DFT results

## Al1 Mn3 [Fm-3m, cubic]
OFR2 results
remark: not the ground state
net moment: 1.0 μB/atom

## Ir1 Mn1 Ni1 Ti1 [Pmmm, orthorhombic]
DFT-LDA results
remark: not the ground state; doubtful: it includes the strain energy of another functional's geometry
energy of formation: -0.4 eV/atom

## MgHgTe2 [Cm]
r²SCANh results
calculated band gap: 1.5 eV

## Co1 Cu1 Ga1 Ti1 [F-43m, cubic], at 4 gigapascals
LAK results
density of states within about 0.2 eV of the Fermi level: 0.884 states/eV per atom
mean Fermi velocity: 2.495 10⁵ m/s

## Cd4 P2 Rb1 Sb1 [R-3m, rhombohedral]
HSE06 hybrid DFT results
remark: doubtful: the gap is so narrow that the bands may be inverted
mean electron mass: 0.07 m_e

## TiNbCu4 [Immm]
DFT (PBEsol) results
remark: doubtful: it relaxed to a cell whose proportions differ from the given one's by over 8%
density of states within about 0.4 eV of the Fermi level: 0.466 states/eV per atom

## C11b Ti2Pd
PET-OMAD-S (machine-learned potential) results
volume: 16 Å³/atom
measured: volume = 16.00 Å³/atom (diffraction)

## Pd1 Pt2 Se8 Sn1 [P-1, triclinic]
DFT-LDA results
remark: doubtful: it includes the strain energy of another functional's geometry
energy of formation: -0.4 eV/atom

## Hf1 Pt2 V1 [Imma, orthorhombic]
HSE06 hybrid DFT results
volume: 16 Å³/atom

## Co1 Mo1 [Pmma, orthorhombic]
r2SCAN meta-GGA results
density of states within about 0.2 eV of the Fermi level: 0.855 states/eV per atom
mean Fermi velocity: 4.076 10⁵ m/s

## CsLi2BiBr6 [R-3], +0.5% biaxial strain in the (10-10) plane
r2SCAN meta-GGA results
lattice constant c: 26.43 Å
density: 3.686 g/cm³
mean distance to the nearest neighbour: 2.850 Å
shortest distance from Br to its first shell of neighbours: 2.742 Å
longest distance from Br to its first shell of neighbours: 2.873 Å
strain normal to the (10-10) plane: -0.271 %

## Cl4 In2 K1 Tl1 [P2/m, monoclinic]
DFT (PBEsol) results
shear modulus (Hill average): 7.13 GPa
Young's modulus (Hill average): 19.30 GPa
Poisson's ratio (Hill average): 0.354
longitudinal speed of sound in a polycrystal: 2.769 km/s
transverse speed of sound in a polycrystal: 1.318 km/s

## Al2 As2 In3 N3 [R3m, rhombohedral]
r²SCAN-L results
volume: 18 Å³/atom

## Cs2InP [Amm2]
DFT (PBEsol) results
remark: doubtful: the gap is so narrow that the bands may be inverted
mean electron mass: 0.78 m_e

## Al1 In2 Sc1 [I-4m2, tetragonal]
r2SCAN meta-GGA results
density of states within about 0.2 eV of the Fermi level: 0.526 states/eV per atom
mean Fermi velocity: 6.963 10⁵ m/s

## LiSr2NS [P4/mmm]
r2SCAN meta-GGA results
mean electron mass: 0.30 m_e

## SrSi [R-3m]
DFT-LDA results
volume: 29 Å³/atom
measured: SrSi (Cmcm): volume = 27.64 Å³/atom (diffraction)

## Cu2 Pt3 [R-3m, rhombohedral], at 8 gigapascals
MACE-MPA-0 (machine-learned potential) results
remark: without LO-TO splitting
top optical phonon: 248 cm-1

## Pd6 Sc1 Zr1 [P4/mmm, tetragonal]
DFT (PBEsol) results
volume: 15 Å³/atom

## B8 Ba1 Ca1 Nb2 [Immm, orthorhombic]
AM05 results
density of states within about 0.4 eV of the Fermi level: 0.271 states/eV per atom

## Ga1 In2 N4 Sc1 [Cm, monoclinic]
DFT (PBEsol) results
volume: 11 Å³/atom

## Mo1 Ni1 O3 [R-3, rhombohedral], (0001) plane strained biaxially by +1%
r²SCAN+rVV10 results
density of states within about 0.2 eV of the Fermi level: 0.318 states/eV per atom
spin polarisation near the Fermi level: 71.60 %
largest spin moment on one atom: 1.488 μB
energy relative to the unstrained cell: 1.995 meV/atom
mean in-plane stress, positive in tension: 2.994 GPa

## TaPO5 [P4/nmm]
WC results
remark: doubtful: it includes the strain energy of another functional's geometry
energy of formation: -2.6 eV/atom

## Br2 Ca1 Cl1 Pb2 Sb1 [P4/mmm, tetragonal]
r2SCAN meta-GGA results
energy of formation: -1.2 eV/atom

## Br1 Ca1 I2 K1 [P1, triclinic], +3% biaxial strain in (001), no Poisson relaxation
GW (G₀W₀@r²SCAN) results
calculated band gap: 6.3 eV

## Hf2 Mn1 Rh1 [P4/mmm, tetragonal]
DFT (PBEsol) results
energy of formation: -0.6 eV/atom

## Cu2 Hg1 Sn1 Te4 [I-42m, tetragonal]
HSE06 hybrid DFT results
calculated band gap: 0.4 eV

## CuB2O4 (copper metaborate) [C2/c, monoclinic]
PBEsol+SOC results
remark: not the ground state
net moment: 0.1 μB/atom

## C1 Fe1 Se2 Ta1 [P3m1, trigonal]
HSE06+D3(BJ) results
bulk modulus: 87 GPa

## Ga1 O3 Sc1 [Pcca, orthorhombic]
r2SCAN meta-GGA results
mean electron mass: 0.48 m_e

## Au2 Si2 Y1 [I4/mmm, tetragonal], in the unit cell of YCu2Si2
r2SCAN meta-GGA results
calculated band gap: 0.0 eV

## Cu1 Ir1 V1 W1 [Pmmm, orthorhombic]
HSE12 results
volume: 13 Å³/atom